{"compound": "Re₂NbTa₂Sc", "space_group": "No. 8", "method": "PET-OMAD-S (machine-learned potential)", "mean atomic volume [Å³/atom]": 17.6}
{"compound": "silica", "space_group": "No. 181", "lab value": "volume 13.23 Å³/atom (diffraction)", "method": "SevenNet-l3i5 (machine-learned potential)", "mean atomic volume [Å³/atom]": 14.0}
{"compound": "ZrSSe", "space_group": "No. 156", "method": "PBE+D3(BJ)", "mean atomic volume [Å³/atom]": 23.1}
{"compound": "CsCl-type RuSc", "lab value": "volume 16.43 Å³/atom (diffraction)", "method": "PET-OMat-S (machine-learned potential)", "mean atomic volume [Å³/atom]": 16.6}
{"compound": "Cd4SSe3", "space_group": "Pmm2", "method": "DFT-LDA", "mean atomic volume [Å³/atom]": 26.5}
{"compound": "GeSiO₄", "space_group": "No. 5", "method": "DFT (PBE)", "mean atomic volume [Å³/atom]": 16.1}
{"compound": "Ni₄LuY₃Sb₄", "space_group": "No. 215", "method": "r2SCAN meta-GGA", "mean atomic volume [Å³/atom]": 20.9}
{"compound": "Pb₂Mn₂Ca", "space_group": "No. 139", "method": "PET-OMat-S (machine-learned potential)", "remark": "not the ground state", "mean atomic volume [Å³/atom]": 25.3}